Simulation summary

When orthorhombic AcRu2In2B (space group Cmcm) is calculated with r²SCAN, the mean atomic volume is 20 Å³ per atom. Experiment gives PdBi2 (I4/mmm) a volume of 24.46 Å³/atom (diffraction). We ran r²SCAN on cubic PdBi2 (space group Fm-3m) and found that its mean atomic volume is 26 Å³ per atom. We ran r2SCAN+rVV10 on cubic CsInSiF6 (space group F-43m) and found that its mean atomic volume is 18 Å³ per atom. When WRh3 (P63/mmc) is measured, the volume is 14.00 Å³/atom (diffraction). We ran r²SCAN on WRh3 (space group P63/mmc) and found that its mean atomic volume is 14 Å³ per atom.